Calculated properties

## hexagonal Pd2Si (space group P-62m, no. 189), Re on the Si site (site 2 of 2), 16.7% Re doping
mBEEF results
N(E) within ~0.4 eV of E_F: 0.385 states/eV per atom

## hexagonal CoNi2Pd(11-20) (space group P-6m2, no. 187), 7.7 Å thick layer
vdW-DF-C09 results
N(E) within ~0.2 eV of E_F: 1.382 states/eV per atom
spin polarization near the Fermi level: -73.70 %
max. atomic spin moment m_s: 1.937 Bohr magnetons

## Hf2Al (space group I4/mcm)
MS-PBEl results
calculated band-gap energy: 0.0 eV

## monoclinic PdSc2Zn6(100) (space group C2/m, no. 12), 9.0 Å thick layer
SevenNet-0 (machine-learned potential) results
remark: doubtful
surface energy: 1.0 J m⁻²

## tetragonal Hf2MoPd (space group P4/mmm, no. 123)
PET-OMat-S (machine-learned potential) results
wavenumber of the lowest-lying optical phonon at the Brillouin zone centre (negative if imaginary): 76.99 cm^-1

## cubic HMg2N (space group Fd-3m, no. 227)
HSE06 results
median of the optical transition energies: 6.869 eV

## orthorhombic Ag11CuSbSn3 (space group Pmm2, no. 25), neutral Sn vacancy defect (next to 12 Ag), 32-atom cell, chemical potentials of the pure elements
vdW-DF2 results
remark: doubtful: it includes the strain energy of another functional's geometry
E_form: -0.6 eV

## Ta2WMo (space group F-43m), Ag substituting for Mo, 1 in 8
r2SCAN results
lattice constant a: 6.447 angstrom
mean dopant-site bond length (CN = 8): 2.828 angstrom
volumetric strain based on volume per atom: 0.399 %

## orthorhombic ordered YSn1.5Si0.5 (space group C2221, no. 20)
r2SCAN results
remark: doubtful: it includes the strain energy of another functional's geometry
E_f: -0.4 eV per atom

## Co4PtNi2 (space group R3m)
MACE-MPA-0 (machine-learned potential) results
elastic tensor component C44: 86.57 GPa
Voigt-Reuss-Hill Poisson ratio ν_VRH: 0.286
polycrystalline P-wave velocity: 5.553 km s⁻¹
polycrystalline transverse sound velocity: 3.041 km s⁻¹
Debye temperature (elastic): 442.0 K

## Mg3Pb4S3Se4 (space group R3m)
rSCAN results
calculated widest gap in the density of states around E_F: 0.629 eV
calculated E_LUMO − E_HOMO: 0.629 eV

## Bi4As2S3 (space group P-3m1), Ge substituting for As, 1 in 8
rVV10 results
ΔE_sub: 1.1 eV

## tetragonal Mg2Rh3W (space group P4/mmm, no. 123), Zn on the Mg site, 1/8 substitution
r2SCAN results
N(E) within ~0.4 eV of E_F: 0.574 states/eV per atom

## orthorhombic ordered PbSe0.4Te0.6(100) (space group Immm, no. 71), 8.9 Å thick layer
PBEsol results
remark: doubtful: the cells may differ in a second way, such as a distortion that only some of them made, so their differences needn't come from the stated change
surface energy: 0.3 J m⁻²

## cubic MnNi2O4 (space group Fd-3m, no. 227)
PET-OMat-S (machine-learned potential) results
K_0: 149 GPa

## orthorhombic As2CaHgSr (space group Cmc21, no. 36)
MACE-MPA-0 (machine-learned potential) results
G_Hill: 24.97 GPa
Young's modulus (Voigt–Reuss–Hill average): 63.19 GPa
Voigt-Reuss-Hill Poisson ratio ν_VRH: 0.265
polycrystalline P-wave velocity: 3.657 km s⁻¹
polycrystalline transverse sound velocity: 2.067 km s⁻¹
Debye temperature (elastic): 227.7 K

## Sc3SiN, (100) film, about 9 Å thick (on the ordered crystal's own axes)
WC results
N(E) within ~0.2 eV of E_F: 0.895 states/eV per atom

## orthorhombic Ge6MoNb2 (space group C222, no. 21)
HSE06 results
remark: doubtful: it includes the strain energy of another functional's geometry
E_f: -0.3 eV per atom

## ZrSnO4 (space group C2/c), (001) surface, 3.8 Å film
LDA results
ionization potential: 7.2 eV

## orthorhombic Ni3RhSi2(110) (space group Pmc21, no. 26), 9.6 Å thick layer
PBEsol results
electron work function: 4.8 eV

## hexagonal ordered In1.5Al0.5O3(11-20) (space group P-6m2, no. 187), 3.4 Å thick layer
r2SCAN results
electron affinity: 4.7 eV

## Pt2PdSn6 (space group P-3m1)
PBEsol results
lattice constant a: 4.539 angstrom
unit cell dimension c: 11.27 angstrom
density: 9.981 g/cc
mean nearest-neighbour (NN) spacing: 2.784 angstrom
minimum interatomic distance: 2.777 angstrom

## Cs2Pt3S4 (space group Fmmm)
PBEsol results
E_f: -0.8 eV per atom

## TaMo2CrN2 (space group P4mm), S substituting for N (next to 4 Cr, 1 Mo and 1 Ta), 1 in 8
PET-OMat-S (machine-learned potential) results
ΔE_sub: 1.2 eV

## tetragonal O4TiV (space group I41md, no. 109)
HSE06 results
remark: doubtful: it includes the strain energy of another functional's geometry
E_f: -2.9 eV per atom

## rhombohedral N4NbZr3 (space group R-3m, no. 166), Ta on the Nb site, 1/4 substitution
HSE06 results
N(E) within ~0.4 eV of E_F: 0.298 states/eV per atom

## Ga3PAs2 (space group P3m1), neutral P-on-Ga antisite (site 2 of 6), 36-atom cell
GW (G0W0@r²SCAN) results
calculated widest gap in the density of states around E_F: 0.655 eV
calculated E_LUMO − E_HOMO: 0.655 eV

## rhombohedral AlInO3 (space group R3c, no. 161)
HSE06 results
calculated min. direct gap: 4.214 eV

## wurtzite GaP(11-20), 3.8 Å thick layer
HSE06@PBE results
calculated min. direct gap: 2.808 eV
expt.: GaP (P63mc): band gap 2.19 eV (nanostructure, film, 10 K, photoluminescence excitation)

## Ag8In3 (space group C2/m), (110) surface, 11.2 Å film
PBEsol results
electron work function: 4.2 eV

## BaCa3Al8 (space group Cm), In substituting for Al (site 2 of 4), 1 in 24
r²SCAN+SOC results
N(E) within ~0.4 eV of E_F: 0.475 states/eV per atom

## tetragonal AcAsOZn(101) (space group P4/nmm, no. 129), 3.8 Å thick layer
PBEsol results
ionization potential: 3.7 eV